First-principles data

Crystal; Symmetry; measured; Functional; Result
ZrIrCuSn; F-43m, #216; -; DFT (r2SCAN); formation energy -0.53 eV per atom
BAs with 10% BP, doped with 10^19.78 cm⁻³ Be, grown at 900 °C with anion share 0.25 and 10^−3 bar of hydrogen, annealed at 575 °C; -; -; HSE (25% exact exchange, 33% in cubic BN) defect energies in mass action; "log₁₀ of the hole density in cm⁻³ 19.78; log10 of the solubility limit in cm⁻³ 19.00; chemical potential excess over saturation 0.375 eV"
β-lithium orthotantalate; C2/c, #15; -; DFT (r2SCAN); "electron self-trapping energy 1.01 eV; depth of the electron polaron state below the conduction band minimum 2.45 eV; Ta-centered electron polaron level depth 2.45 eV"
Y2ZrSe5; Pnma, #62; -; hybrid DFT (HSE06); computed electronic band gap 1.62 eV
Ca3(CN2)S2; C2/m; -; r²SCAN+U, scaled to measurement; Mn²⁺ luminescence energy from r2SCAN+U 2.01 eV
LuPd; P4/nmm, #129; LuPd (Pm-3m): volume 20.04 Å³/atom (diffraction); DFT (r2SCAN); volume 21.6 Å³/atom
BaPuN2; R-3m, #166; -; DFT (r2SCAN); "surface energy weighted by Wulff facet area fractions 0.53 J m⁻²; flatness of the equilibrium crystal shape 1; Wulff shape elongation 1.04; nanoparticle formation energy (size 5 nm) -1.089 eV per atom"
SiC: 4H-SiC with 3 Si added and 2 C removed, structure eb98d3; -; -; PBEsol; E_rel (start = 0) -0.15 eV
Rh2Ga3; P-3m1, #164; -; DFT (PBE); formation energy -0.52 eV per atom
ThScGe4; Amm2, #38; -; DFT (r2SCAN); "density 7.47 g/cm3; ΔE vs. competing phases 39 meV per atom; E_coh 4.84 eV per atom; DOS at EF 0.32 per eV per atom"
TlMoO2(PO4); Fddd, #70; -; G0W0 with spin-orbit coupling; computed electronic band gap 5.05 eV
CaSnAs2; I4/mcm, #140; -; r²SCAN+rVV10; net magnetic moment μ 0.00 μB per atom